{"compound": "SnCs₂Br₂I₄(110) surface", "space_group": "Imm2, no. 44", "system": "t_film = 20.6 Å", "method": "RPBE", "ionization potential [eV]": 5.72}
{"compound": "Mo₅W(100) surface", "space_group": "C2/m, no. 12", "system": "t_film = 15.4 Å", "method": "EAM (force field)", "surface energy [J/m²]": 2.55}
{"compound": "ordered In₀.₅Ga₀.₅N(112̄0) surface", "space_group": "R3m, no. 160", "system": "t_film = 5.1 Å", "method": "r2SCAN", "calculated smallest direct gap [eV]": 0.867, "measured": "In0.5Ga0.5N (alloy, wurtzite, P63mc): band gap 1.75 eV (film, 295 K, optical absorption)"}
{"compound": "ordered Si₀.₅Ge₀.₅(010) surface", "space_group": "Cm, no. 8", "system": "7.9 Å thick hydrogen-passivated film", "method": "PBE", "remark": "doubtful: it includes the strain energy of another functional's geometry", "surface energy relative to the bulk and H2 molecules [J/m²]": 0.240}
{"compound": "ordered Mg₂Sn₀.₅Si₀.₅O₄", "space_group": "F4̄3m, no. 216", "system": "neutral silicon-on-magnesium antisite (SiMg), 28 atoms per supercell", "method": "r2SCAN", "remark": "doubtful: the moment doesn't fit the electron count, so bands are partly filled on this k-mesh", "net spin moment of the cell [μB]": 1.087, "largest spin moment on one atom [μB]": 0.299}
{"compound": "TiWTa₄C₆", "space_group": "C2/m, no. 12", "method": "SevenNet-0 (machine-learned potential)", "shear modulus (Hill average) [GPa]": 102.2, "Young's modulus (Hill average) [GPa]": 276.4, "Poisson's ratio (Hill average)": 0.352, "longitudinal speed of sound in a polycrystal [km/s]": 5.879, "transverse speed of sound in a polycrystal [km/s]": 2.806, "elastic Debye temperature [K]": 423.1}
{"compound": "Mg3Sc", "space_group": "Pm-3m", "method": "PBE", "calculated band gap [eV]": 0.00}
{"compound": "thorium disilicide (ThSi₂)", "space_group": "I4₁/amd, no. 141", "method": "AM05", "density of states within about 0.4 eV of the Fermi level [states/eV per atom]": 0.688}
{"compound": "rock-salt hafnium(III) nitride", "space_group": "Fm3̄m, no. 225", "system": "bismuth dopant on a hafnium site (BiHf), site fraction 1/16", "method": "PBE", "lattice constant a [Å]": 4.576, "mean distance from the doped site to its 6 nearest neighbours [Å]": 2.382, "change in volume per atom [%]": 2.756}
{"compound": "ordered Sn₀.₅Ge₀.₅", "space_group": "F4̄3m, no. 216", "method": "PBE", "volume [Å³ per atom]": 30.0}
{"compound": "Ta₃CN₂", "space_group": "Ama2, no. 40", "method": "PBEsol", "volume [Å³ per atom]": 11.5}
{"compound": "Ru₂Si(001) surface", "space_group": "Pnma, no. 62", "system": "t_film = 7.4 Å", "method": "PBEsol", "density of states within about 0.2 eV of the Fermi level [states/eV per atom]": 0.977}